Simulation summary

YLa₂O₃ (space group P-3m1)
functional: HSE06
elastic constant C33: 177.2 GPa
elastic constant C44: 90.93 GPa
Poisson's ratio (Hill average): 0.271
longitudinal speed of sound in a polycrystal: 5.638 km/s
transverse speed of sound in a polycrystal: 3.159 km/s
elastic Debye temperature: 417.2 K

AcLaLi₄Cs₂As₄ (space group C2/m)
functional: PBEsol
mean distance from Cs to its 12 nearest neighbours: 3.762 Å

GaAlPBi (space group Pmm2)
functional: PET-OMAD-S (machine-learned potential)
bulk modulus: 56 GPa

Al₂InP₃ (space group Immm)
functional: r2SCAN
volume: 17.7 Å³/atom

Ga₂Pd₂Lu (space group I4/mmm), using the LuPd₂Si₂ cell parameters
functional: r2SCAN
mean distance to the nearest neighbour: 2.520 Å
mean distance from the Ga site to its 5 nearest neighbours: 2.409 Å

ScYN₂ (space group C2/m)
functional: HSE06
calculated smallest direct gap: 1.549 eV
hole mass (harmonic mean over directions): 0.363 m_e

SnGe₈Si₃ (space group P3m1)
functional: MS2
remark: doubtful: it includes the strain energy of another functional's geometry
formation energy: 0.07 eV/atom

TiMo₂Te₆ (space group R-3), using the Hf₂TiTe₆ cell parameters
functional: HSE06
calculated band gap: 0.00 eV

In (space group I4/mmm), +1% uniaxial strain along [001]
functional: PBEsol
density of states within about 0.2 eV of the Fermi level: 0.426 states/eV per atom
mean Fermi velocity: 15.46 10⁵ m/s
Drude plasma energy (mean over directions): 10.51 eV
Drude plasma energy (in the basal plane): 10.39 eV
Drude plasma energy (along c): 10.73 eV
resistivity times mean free path, ρλ (mean over directions): 7.306 10⁻¹⁶ Ω m²
expt.: unstrained In (I4/mmm): plasma energy 10.9 eV (unrestricted Drude plus two-Lorentz fit)

Mg4SnSb (space group P4/mmm)
functional: PBEsol
Drude plasma energy (mean over directions): 4.870 eV
Drude plasma energy (in the basal plane): 4.865 eV
Drude plasma energy (along c): 4.881 eV
resistivity times mean free path, ρλ (mean over directions): 16.11 10⁻¹⁶ Ω m²
resistivity times mean free path, ρλ (in the basal plane): 16.04 10⁻¹⁶ Ω m²
resistivity times mean free path, ρλ (along c): 16.26 10⁻¹⁶ Ω m²

In₂Zn₃O₆ (space group R3m)
functional: r2SCAN
volume: 12.7 Å³/atom

VAu3 (space group P4/mmm)
functional: PBEsol
remark: not the ground state; doubtful
volume: 16.0 Å³/atom